ThZrBi (#139) was studied in r2SCAN+rVV10, where its E_f equals -0.53 eV/atom.

ZrTi4Be5 (P4/mmm) was studied in r2SCAN, where its E_f equals -0.14 eV/atom.

As4S3 (Pnma) was studied in HSE06+D3, where its E_f equals -0.08 eV/atom.

Within r2SCAN, barium monogermanide (BaGe) (#63) is found to have an E_f of -0.72 eV/atom.

Within r2SCAN+rVV10, CuTeSe (#198) is found to have an E_f of -0.08 eV/atom.

Within r2SCAN, K₅CuSb₂ (#166) is found to have an E_f of -0.49 eV/atom.

Within r2SCAN, NaCuHf₂Se₅ (#63) is found to have an E_f of -1.34 eV/atom.

Within r2SCAN, Zr₁₂Sn₃RuO₃₂ (#160) is found to have an E_f of -3.16 eV/atom.

KSrNb₂O₆ (#225) was studied in r2SCAN, where its E_f equals -2.98 eV/atom.

Th₃GeTe₂ (#70) was studied in r2SCAN+rVV10, where its E_f equals -1.19 eV/atom.

Within PBEsol, AgCd₂AlS₄ (#121) is found to have an E_f of -0.69 eV/atom.

Within r2SCAN, LaMg₄Ni (#51) is found to have an E_f of -0.14 eV/atom.

Within r2SCAN, Nd₅Co₂O₁₂ (#12) is found to have an E_f of -2.77 eV/atom.

Within r2SCAN+rVV10, Cs₂Mg₃SnP₄ (#8) is found to have an E_f of -0.67 eV/atom.

Within r2SCAN+U, Cu16Cd7FeO32 (I-4) is found to have an E_f of -0.85 eV/atom.

InGaO₃ (#148) was studied in r2SCAN, where its E_f equals -1.93 eV/atom.

Within r2SCAN+rVV10, Nd2MgSnO6 (P21/c) is found to have an E_f of -3.11 eV/atom.

Within r2SCAN, NaNi2Al (P63/mmc) is found to have an E_f of 0.01 eV/atom.

Within r2SCAN, KLaPdO₃ (#71) is found to have an E_f of -2.09 eV/atom.

Within r2SCAN, Sc₆SbS₅ (#12) is found to have an E_f of -1.89 eV/atom.

Within HSE06+D3, Mo₃N₂ (#166) is found to have an E_f of -0.41 eV/atom.

Within r2SCAN, Pd₆B (#15) is found to have an E_f of -0.20 eV/atom.

Within r2SCAN, olivine-type Mg₂SiS₄ is found to have an E_f of -1.33 eV/atom.

Ag₁₆ScGa₇B₈Se₃₂ (#82) was studied in HSE06, where its E_f equals -0.40 eV/atom.

tennantite (Cu₁₂As₄S₁₃) was studied in r2SCAN, where its E_f equals -0.29 eV/atom. Experimentally, it has a formation enthalpy of -674 kJ/mol (at 298 K, by electromotive force measurements).

Within r2SCAN, AgCo₂Te₄ (#227) is found to have an E_f of -0.14 eV/atom.

Within r2SCAN+rVV10, CsAgPSe₃ (#14) is found to have an E_f of -0.63 eV/atom.

half-Heusler MgCuSb (#216) was studied in r2SCAN+rVV10, where its E_f equals -0.33 eV/atom.

Within r2SCAN, SrCeN₂ (#166) is found to have an E_f of -1.40 eV/atom.

Within r2SCAN, ordered MgSe₀.₅S₀.₅ (#115) is found to have an E_f of -1.55 eV/atom.

La₄RuSi₅O₁₈ (#6) was studied in r2SCAN, where its E_f equals -3.06 eV/atom.

Within r2SCAN, Hf₄PdCu (#65) is found to have an E_f of -0.33 eV/atom.